NbAgCl₆ (space group C2, #5) by r²SCAN+rVV10 => theoretical lowest direct bandgap 1.91 eV
CuK₃I₄ (space group I-43m, #217) by DFT-HSE06 => theoretical lowest direct bandgap 3.99 eV
CaY2O4 (space group Fd-3m) by DFT-r2SCAN => theoretical lowest direct bandgap 4.91 eV
petedunnite (ZnCaSi₂O₆) (space group C2/c, #15) by DFT-HSE06 => theoretical lowest direct bandgap 6.40 eV
BaReH9 (space group P63/mmc) by DFT-HSE06 => theoretical lowest direct bandgap 5.03 eV, theoretical E_gap with SO coupling 4.75 eV
Cs₃SbBr₆ (space group Fm-3m, #225) by r²SCAN+rVV10 => theoretical lowest direct bandgap 3.12 eV
SnGeO₃ (space group R-3, #148) by DFT-HSE06 => theoretical lowest direct bandgap 3.90 eV
ordered InSe₀.₅S₀.₅ (space group C2, #5) by DFT-HSE06 => theoretical lowest direct bandgap 1.74 eV
Cd₂O₂F₂ (space group P2₁/c, #14) by DFT-HSE06 => theoretical lowest direct bandgap 3.04 eV
NaN3 (space group R-3m) by DFT-HSE06 => theoretical lowest direct bandgap 5.81 eV
hexagonal GeSe by DFT-HSE06 => theoretical lowest direct bandgap 0.34 eV; vs measured: GeSe (Pnma): smallest direct gap 1.15 eV (single crystal, room-temperature absorption)
RhCs₃ClF₅ (space group Cm, #8) by DFT-HSE06 => theoretical lowest direct bandgap 4.27 eV
GeSiAsH (space group Pnma, #62) by DFT-HSE06 => theoretical lowest direct bandgap 2.05 eV
NaVWO6 (space group P-1) by DFT-HSE06 => theoretical lowest direct bandgap 4.47 eV
HfK₄O₄ (space group C2/c, #15) by DFT-HSE06 => theoretical lowest direct bandgap 4.65 eV, theoretical E_gap with SO coupling 4.60 eV
Cs2UO4 (space group I4/mmm) by r²SCAN+rVV10 => theoretical lowest direct bandgap 2.07 eV